When Sn<sub>5</sub>Si<sub>6</sub> in No. 15 is calculated with DFT (PBEsol), the cell length a is 9.040 Å, the b is 8.686 Å, the unit-cell parameter c is 12.09 Å, the mass density is 5.389 g/cm^3, the average distance from each atom to its closest neighbor is 2.586 Å and the ∠(a, c) of the conventional cell is 98.33 °.
When TaWSi<sub>4</sub> in No. 12 (uniaxial strain ε = -1.5% along [100]) is calculated with SevenNet-l3i5 (machine-learned potential), the energy relative to the unstrained structure is 2.993 meV atom⁻¹ and the uniaxial stress (tension positive) is -4.565 GPa.
We ran DFT (PBEsol) on Hg<sub>2</sub>Mg<sub>5</sub>S<sub>6</sub>Te in No. 160 and found that its mass density is 4.044 g/cm^3, its average distance from each atom to its closest neighbor is 2.488 Å, its cell length a is 4.119 Å, its unit-cell parameter c is 70.66 Å and its average of the 4 shortest interatomic distances from the Mg site is 2.522 Å.
When Ge<sub>6</sub>SSe<sub>2</sub>Te<sub>3</sub> in No. 5 is calculated with DFT (PBE), the mean atomic volume is 25.6 A^3/atom.
When 21R-SiC is calculated with DFT (PBE), the cell length a is 3.095 Å, the unit-cell parameter c is 53.14 Å, the mass density is 3.172 g/cm^3, the average distance from each atom to its closest neighbor is 1.895 Å and the min. NN distance for Si is 1.894 Å. In the lab, it shows a = 3.079, c = 52.88 Å (21R). In the lab, SiC (phase not stated) shows a density of 3211 kg/m³.
We ran DFT (PBE) on β′-AgZn in Pm-3m and found that its mean atomic volume is 16.1 A^3/atom. As measured, it has a volume of 15.72 Å³/atom (diffraction).
We ran PBE+D3(BJ) on Bi<sub>2</sub>Sb<sub>2</sub>SeTe<sub>5</sub> in No. 160 (-1.5% biaxial strain parallel to (0001)) and found that its mean atomic volume is 31.1 A^3/atom.
We ran DFT-LDA on a sheet of MoSe2 (+1% biaxial strain in its plane) (remark: without LO-TO splitting) and found that its top zone-centre optical mode is 358 cm⁻¹.
When Ti<sub>2</sub>SnO<sub>6</sub> in No. 21 is calculated with GW (G0W0 from PBEsol), the theoretical min. direct gap is 5.574 eV.
We ran vdW-DF-cx on KCaCO<sub>3</sub>F in No. 187 (+1% biaxial strain parallel to (0001)) (remark: doubtful) and found that its hole effective mass (harmonic mean over directions) is 1.488 m0.
We ran SevenNet-0 (machine-learned potential) on VCr<sub>2</sub>Sn in No. 225 and found that its E<sub>f</sub> is 0.10 eV/atom.
We ran DFT (PBEsol) on In<sub>5</sub>AlAs<sub>2</sub>Sb<sub>4</sub> in No. 156 (remark: doubtful: it includes the strain energy of another functional's geometry) and found that its E<sub>f</sub> is -0.09 eV/atom.
When a freestanding sheet of Ge<sub>2</sub>PBr (+2.4% in-plane biaxial strain) is calculated with DFT (PBEsol), the theoretical min. direct gap is 1.188 eV.
When AlBNAs in R3m (-2.25% biaxial strain in the (0001) plane, other dimensions held) is calculated with r2SCAN meta-GGA, the energy relative to the unstrained structure is 18.07 meV atom⁻¹ and the average in-plane stress (σ<sub>xx</sub> + σ<sub>yy</sub>)/2 (tensile > 0) is -10.85 GPa.
We ran DFT-LDA on TlAlPAs in No. 160 and found that its theoretical band gap E<sub>g</sub> is 0.00 eV.
We ran DFT (PBEsol) on FeCoO<sub>2</sub> in No. 123 (remark: not the ground state) and found that its cell length a is 2.990 Å, its unit-cell parameter c is 4.188 Å, its mass density is 6.511 g/cm^3, its average distance from each atom to its closest neighbor is 2.094 Å, its distance from iron to the closest atom in its first coordination shell is 2.094 Å and its maximum first-shell Fe–neighbour separation r<sub>max</sub> is 2.114 Å.
We ran DFT (PBEsol) on In<sub>2</sub>Ga<sub>2</sub>AlP<sub>5</sub> in No. 160 and found that its hole effective mass (harmonic mean over directions) is 0.214 m0.
When Ti<sub>6</sub>VSiC<sub>4</sub> in No. 187 (+2% biaxial strain parallel to (10-10)) is calculated with DFT (PBEsol), the DOS near E<sub>F</sub> (about ±0.4 eV) is 0.529 states/eV per atom, the spin polarization near E<sub>F</sub> is 2.71 %, the highest spin moment of any atom is 0.664 μB, the energy relative to the unstrained structure is 10.37 meV atom⁻¹ and the average in-plane stress (σ<sub>xx</sub> + σ<sub>yy</sub>)/2 (tensile > 0) is 6.815 GPa.
We ran MEAM (force field) on MnFe<sub>5</sub>Ni<sub>6</sub> in No. 123 (-3% biaxial (001) strain at constant perpendicular cell length) and found that its energy relative to the unstrained structure is 29.07 meV atom⁻¹ and its average in-plane stress (σ<sub>xx</sub> + σ<sub>yy</sub>)/2 (tensile > 0) is -14.59 GPa.
We ran DFT (PBEsol) on minrecordite CaZnC<sub>2</sub>O<sub>6</sub> and found that its static k value is 9.6.
We ran DFT (PBE) on double perovskite Ba2ScNbO6 in Fm-3m and found that its E<sub>f</sub> is -3.11 eV/atom.
We ran MACE-MPA-0 (machine-learned potential) on LiAgTe in No. 129 and found that its single-crystal elastic constant C44 is 12.79 GPa, its max. Γ phonon freq. (computed cell) is 343.4 cm⁻¹, its Hill-averaged Poisson ratio is 0.340, its polycrystalline longitudinal elastic wave velocity v<sub>l</sub> is 3.186 km/s, its polycrystalline shear wave velocity is 1.567 km/s and its Debye temperature Θ<sub>D</sub> from the average sound velocity is 188.5 K.
We ran DFT-LDA on CuZn5O6 in Cm (remark: doubtful: it includes the strain energy of another functional's geometry) and found that its E<sub>f</sub> is -1.44 eV/atom.
When MoAsF in No. 160 (uniaxial strain ε = +1.5% along [1-100]) is calculated with r2SCAN meta-GGA (remark: doubtful), the hole effective mass (harmonic mean over directions) is 1.530 m0.